With PBE0@PBE, we obtain for Ba2SnZr3O9 (P4/mmm) a computed minimum direct energy gap of 5.043 eV.
Calculations on copper germanium selenide (Cmc21) with revTPSS (remark: doubtful: it includes the strain energy of another functional's geometry) yield a formation energy per atom of -0.13 eV/atom. In experiments on Cu2GeSe3 (Cc), the formation enthalpy is -173.9 kJ/mol (powder, 298 K, EMF with a solid Cu+ electrolyte).
Calculations on RuNi2Pt2Pd (P4/mmm) with GGA-PBEsol yield a magnetic moment per atom of 0.23 μB per atom.
With BEEF-vdW, we obtain for C10H8Br2F2Sb2Ni (P-1) (remark: doubtful: it includes the strain energy of another functional's geometry) a formation energy per atom of -0.06 eV/atom.
Calculations on uranium diarsenide (Pnma) with HSE12s yield a magnetic moment per atom of 0.67 μB per atom.
With LDA, we obtain for beta-manganese dioxide an average DOS within approximately ±0.2 eV of the Fermi level of 0.337 states/eV per atom and a largest atomic spin magnetic moment of 2.037 Bohr magnetons. As measured, it has an ordered moment of 2.34 μB (rutile, for Mn, neutron scattering).
With GGA-PBEsol, we obtain for TiGeSe (P4/nmm) (under uniaxial strain of +0.5% in the [100] direction) a computed band-gap energy of 0.00 eV.
Calculations on Ge5S2Se3 (I4/mmm) with GGA-PBEsol yield a formation energy per atom of -0.24 eV/atom.